DFT results

When HgIn2S4 (Fd-3m) is measured, the smallest direct gap is 1.75 eV (optical reflection). According to DFT (PBEsol), spinel HgIn2S4 has a computed least direct gap of 0.71 eV.
At the revPBE level, K4Ge(P2S6)2 [C2/c] (remark: it relaxed far from the starting structure) shows a computed least direct gap of 2.39 eV.
When TlAsS2 (P21/c) is measured, the band gap is 1.8 eV (lorandite). According to CAM-B3LYP, lorandite (TlAsS2) (using the r2SCAN-rVV10 relaxed structure) has a computed least direct gap of 4.98 eV.
Experimentally, BN (hexagonal layered, P63/mmc) has a smallest direct gap of 6.36 eV (film, 300 K, photocurrent excitation spectroscopy). According to DFT (r2SCAN), BN [F-43m] has a computed least direct gap of 9.54 eV.
In experiments on IrS2 (Pnma), the optical gap is 0.9 eV (298 K). At the hybrid DFT (HSE06) level, IrS2 [Pnma] (on the r2SCAN structure) shows a computed least direct gap of 1.19 eV.
In experiments on SrTe (Fm-3m), the smallest direct gap is 3.6 eV (optical spectroscopy). At the HISS level, rock-salt SrTe [Fm-3m] (using the r2SCAN-rVV10 relaxed structure) shows a computed least direct gap of 3.57 eV.
Experimentally, MgTa2O6 (P42/mnm) has an optical gap of 4.28 eV (at an unstated temperature, from the absorption edge in transmission, on a single crystal). At the r2SCANh level, MgTa2O6 [P42/mnm] shows a computed least direct gap of 4.30 eV.
When NiI2 (P-3m1) is measured, the band gap is 2.03 eV (film, 1 layer, 2 K, scanning tunnelling spectroscopy). According to vdW-DF-cx, CdCl2-type NiI2 [R-3m] has a computed least direct gap of 0.47 eV.
As measured, LaAlO3 (R-3c) has a band gap of 5.6 eV (perovskite). At the hybrid DFT (HSE06) level, rhombohedral LaAlO3 shows a computed least direct gap of 5.52 eV.
According to G0W0 from r2SCAN, Sr2SnSe5 [P21212] (using the r2SCAN-rVV10 relaxed structure) has a computed least direct gap of 2.09 eV.
As measured, BiSeI (Pnma) has a smallest direct gap of 1.39 eV (film, room-temperature photoluminescence peak). At the QSGW with the vertex level, BiSeI [Pnma] (using the r2SCAN-rVV10 relaxed structure) shows a computed least direct gap of 2.46 eV.
When HgIn2Te4 (I-42m) is measured, the band gap is 0.9 eV (defect stannite, single crystal, 300 K, direct, E perpendicular to c, electroreflectance). According to PBE0, defect stannite HgIn2Te4 has a computed least direct gap of 1.80 eV.
As measured, LaPO4 (P21/c) has a band gap of 8.7 eV. According to PBE0, monoclinic LaPO4 has a computed least direct gap of 8.38 eV.
According to DD-r2SCANH with spin-orbit coupling, Zn2MoO4(SeO3) [P21] (geometry: r2SCAN) has a computed least direct gap of 6.58 eV.
Experiment gives Ca12Al14O33 (C12A7, I-43d) a band gap of 7.0 eV. According to B3LYP, Ca12Al14O33 [I-4] has a computed least direct gap of 3.53 eV.
At the DFT (PBE) level, Th2Se5 [Pbcn] shows a computed least direct gap of 0.66 eV.